PBE gives In6SbBi5 (Pmm2) (remark: doubtful) a density of states within about 0.4 eV of the Fermi level of 0.300 states/eV per atom.
LDA predicts that VAlO3 (R3c) (spin-paired calculation) has a volume of 8.9 Å³/atom.
PBEsol predicts that HgCr2S4 (Fd-3m) has a density of states within about 0.4 eV of the Fermi level of 0.091 states/eV per atom, a spin polarisation near the Fermi level of 40.25 % and a largest spin moment on one atom of 2.657 μB. Measurements on it find an ordered moment of 2.71 μB (for Cr, 4.2 K).
PBEsol0 gives cubic perovskite CsGeI3 a calculated smallest direct gap of 1.522 eV. In experiments on CsGeI3 (R3m), the band gap is 1.6 eV.
rSCAN gives a two-dimensional (2D) nanosheet of MoSSe (biaxial strain ε∥ = +1%) a hole mass (harmonic mean over directions) of 2.742 m_e, an energy relative to the unstrained cell of 2.820 meV/atom and a mean in-plane stress, positive in tension of 1.533 N/m.
LDA gives SrAl2HfO6 (R32) a calculated smallest direct gap of 3.730 eV.
MACE-MPA-0+D3(BJ) (machine-learned potential) predicts that Lu3NbO7 (Cmcm) has a formation energy of -3.55 eV/atom.
r2SCAN+D3(BJ)-ATM predicts that SrHgPCl (Pmm2) has an electron effective mass of 0.30 m_e.